Simulation summary

## CsKHfF6 (cesium potassium hafnium fluoride) (space group P3m1, trigonal)
PET-MAD-S 1.6 (machine-learned potential) results
bulk modulus: 26 GPa

## CdSi4 (space group Fmmm)
r2SCAN+SOC results
density of states within about 0.4 eV of the Fermi level: 0.295 states/eV per atom

## Co-Ni compound CoNi (space group Pm-3m, cubic)
PBEsol results
volume: 11 Å³ per atom

## SnZrS2 (tin zirconium sulfide) (space group R-3m, rhombohedral), under 1 GPa
PBEsol results
lattice constant a: 3.446 Å
lattice constant c: 24.61 Å
density: 5.396 g/cm³
mean distance to the nearest neighbour: 2.713 Å
shortest distance from S to its first shell of neighbours: 2.551 Å
longest distance from S to its first shell of neighbours: 2.551 Å

## Ga2Al2N3Sb (space group Pm, monoclinic), under biaxial strain of -2.25% in the (001) plane, other dimensions fixed
PBEsol results
density of states within about 0.2 eV of the Fermi level: 0.096 states/eV per atom
energy relative to the unstrained cell: 14.31 meV/atom
mean in-plane stress, positive in tension: -7.176 GPa

## rutile FeF2 (space group P42/mnm, tetragonal)
r2SCAN0 results
calculated smallest direct gap: 4.867 eV
largest spin moment on one atom: 3.760 μB
measured: ordered moment 3.93 μB (rutile, single crystal, for Fe, high-energy nonresonant magnetic x-ray diffraction)

## YLuO3 (space group R3c), -1.5% uniaxial strain along [11-20]
PBE0 results
calculated smallest direct gap: 6.883 eV

## VW7N8 (vanadium tungsten nitride) (space group P3m1, trigonal)
SevenNet-0 (machine-learned potential) results
lowest optical phonon at the zone centre (negative if imaginary): 38.50 cm⁻¹